Calculations on Ni$_3$CoGe$_2$Si$_2$ in Pm with r2SCAN yield a density of states within about 0.2 eV of the Fermi level of 0.281 states/eV per atom.
With MS2, we obtain for Ti$_4$TaN$_5$ in P-6m2 a density of states within about 0.2 eV of the Fermi level of 0.381 states/eV per atom, a spin polarisation near the Fermi level of 27.83 % and a largest spin moment on one atom of 0.633 μB.
Experiment gives unstrained Au4V (I4/m) an ordered moment of 1 μB (for V, pulsed-field magnetization). Calculations on Au$_4$V in I4/m (biaxial ε$_∥$ = -2.4%, (110) plane) with LDA yield a density of states within about 0.2 eV of the Fermi level of 0.948 states/eV per atom, a spin polarisation near the Fermi level of 75.73 %, a largest spin moment on one atom of 1.695 μB, an energy relative to the unstrained cell of 10.70 meV/atom and a mean in-plane stress, positive in tension of -4.444 GPa.
With PBE, we obtain for ZrHf$_4$N$_5$ in R-3m (biaxial ε$_∥$ = +3%, (010) plane) a density of states within about 0.2 eV of the Fermi level of 0.309 states/eV per atom.
With r2SCAN, we obtain for IrPtNi2Si4 in Pm (+2% biaxial strain in the (100) plane) a density of states within about 0.2 eV of the Fermi level of 0.290 states/eV per atom.
Calculations on ReMoTe$_4$ in P-6m2 with r2SCAN yield a density of states within about 0.2 eV of the Fermi level of 0.329 states/eV per atom, a spin polarisation near the Fermi level of 74.98 % and a largest spin moment on one atom of 0.840 μB.
Calculations on BaZn2 in Imma (-3% biaxial strain in the (001) plane) with LDA yield a density of states within about 0.2 eV of the Fermi level of 0.648 states/eV per atom.
With PBEsol, we obtain for Si$_2$CGe in Pmm2 (applied [100]–[001] shear of +2.25%) a density of states within about 0.2 eV of the Fermi level of 0.142 states/eV per atom, a mean Fermi velocity of 5.263 10⁵ m/s, an energy relative to the unstrained cell of 2.123 meV/atom and a shear stress of 1.920 GPa.